PET-OMat-S (machine-learned potential) run on Cu4CdCaSn2S8 (space group P-42m) (remark: without LO-TO splitting) finished: highest zone-center phonon frequency = 340 cm⁻¹
PBE run on chalcopyrite copper aluminum diselenide (space group I-42d) finished: volume = 22.3 Å³ per atom [expt.: volume = 21.54 Å³/atom (diffraction)]
r²SCAN run on barium selenate (space group F-43m) (remark: doubtful: it includes the strain energy of another functional's geometry) finished: formation energy = -1.66 eV per atom [expt.: BaSeO4 (Pnma): formation enthalpy = -1144 kJ/mol (single crystal, 298 K, solution calorimetry)]
GW (G₀W₀@PBE) run on Ca3PCl3 perovskite, [110]–[001] shear strain: +2.4% finished: calculated band gap = 3.36 eV
r²SCAN run on niobium carbide (space group P63mc), under 10 GPa finished: density of states within about 0.4 eV of the Fermi level = 0.464 states/eV per atom
PBE run on La2HgSnO6 (space group R-3) finished: mean electron effective mass = 0.49 electron masses
PBEsol run on PdNiGeSi (space group P4mm), +0.8% biaxial strain parallel to (100) finished: lattice constant c = 4.969 Å, density = 8.204 g/cm³, mean distance to the nearest neighbour = 2.376 Å, shortest distance from Ge to its first shell of neighbours = 2.369 Å, longest distance from Ge to its first shell of neighbours = 2.811 Å, strain normal to the (100) plane = -1.491 %
PBE run on cubic calcium titanate, under 1.5 GPa finished: volume = 11.6 Å³ per atom [expt.: CaTiO3 (Pnma) at ambient pressure: volume = 11.17 Å³/atom (298 K, diffraction)]
SevenNet-l3i5+D3(BJ) (machine-learned potential) run on SnSiO4 (space group P21) (remark: without LO-TO splitting) finished: highest zone-center phonon frequency = 1060 cm⁻¹
vdW-DF-cx run on In5GaP6 (space group P-4m2), +2% uniaxial strain along [001] finished: volume = 25.4 Å³ per atom
PBEsol run on Ag4CuAl5 (space group P-6m2), under uniaxial strain of -2.25% in the [0001] direction, other dimensions fixed finished: density of states within about 0.2 eV of the Fermi level = 0.262 states/eV per atom, uniaxial stress, positive in tension = -5.067 GPa
PBEsol run on GaVC2 (space group P3m1), +1.2% biaxial strain parallel to (0001) (remark: doubtful) finished: lattice constant c = 9.302 Å, shortest distance from Ga to its first shell of neighbours = 2.006 Å
PBE run on Hg2SeTe (space group R-3m) finished: volume = 26.7 Å³ per atom
HSE03 run on lanthanum aluminate (space group P3m1) finished: calculated smallest direct gap = 3.960 eV [expt.: LaAlO3 (perovskite, R-3c): band gap = 5.6 eV]
WC run on titanium monosilicide (space group Cmmm) finished: density of states within about 0.2 eV of the Fermi level = 0.562 states/eV per atom, mean Fermi velocity = 4.621 10⁵ m/s
PET-MAD-S 1.6 (machine-learned potential) run on YBa2Cu3O7 (space group Pmmm) finished: volume = 13.2 Å³ per atom [expt.: volume = 13.30 Å³/atom (diffraction)]
r²SCAN run on Ag2AlGaSe4 (space group Aem2) (remark: doubtful: it includes the strain energy of another functional's geometry) finished: energy relative to the I-4 order = 55.60 meV/atom
r²SCAN run on ZrWSi2 (space group Pmmm) finished: longest distance from Si to its first shell of neighbours = 3.034 Å
PBE run on ReB4 (space group Immm), +0.75% biaxial strain in the (010) plane finished: lattice constant a = 3.017 Å, lattice constant b = 4.926 Å, lattice constant c = 5.725 Å, density = 8.959 g/cm³, mean distance to the nearest neighbour = 1.859 Å, shortest distance from Re to its first shell of neighbours = 2.194 Å
HSE03 run on WTeSe, sheet finished: ionization potential = 5.04 eV
r²SCAN+D3(BJ) run on As4S3Te3 (space group C2/m) finished: density = 5.225 g/cm³, mean distance to the nearest neighbour = 2.568 Å, lattice constant a = 19.89 Å, lattice constant b = 3.835 Å, lattice constant c = 6.510 Å, β of the conventional cell = 94.40 °
PET-OMAD-S (machine-learned potential) run on MoPt2-type VNi2 finished: volume = 11.0 Å³ per atom [expt.: volume = 11.57 Å³/atom (diffraction)]
SevenNet-0 (machine-learned potential) run on PtFeNi6 (space group Cmmm) finished: volume = 11.5 Å³ per atom
PBE run on BiSbAs2O10 (space group P-1), +1% biaxial strain in the (100) plane finished: volume = 15.1 Å³ per atom